Simulation summary

formula & symmetry & system & method & mean atomic volume [Å3/atom] & observed \\
\hline
wurtzite zinc sulfide & P6$_{3}$mc & - & DFT (LDA) & 18.7 & volume = 19.81 Å³/atom (diffraction) \\
ordered Sn$_{0.25}$Si$_{0.75}$C & P$\bar{4}$3m & +1% (111) biaxial strain & GFN1-xTB (tight binding) & 11.9 & - \\
Ir & Im-3m & - & DFT-PBEsol & 14.6 & Ir (Fm-3m): volume = 14.15 Å³/atom (diffraction) \\
AsLaTe & Pnma & +3.6% (001) biaxial strain & DFT-r2SCAN & 30.2 & unstrained AsLaTe (Pnma): volume = 28.05 Å³/atom (153 K, diffraction) \\
strontium zirconate & Pnma & - & DFT-PBEsol & 13.7 & volume = 13.79 Å³/atom (diffraction) \\
rock-salt hafnium nitride & - & - & AM05 & 11.3 & volume = 11.53 Å³/atom (diffraction) \\
chromium nitride & I4/mmm & - & DFT (LDA) & 8.1 & CrN (Fm-3m): volume = 8.92 Å³/atom (diffraction) \\
TiSnS3Se & P3m1 & - & PBE+D3(BJ) & 21.3 & - \\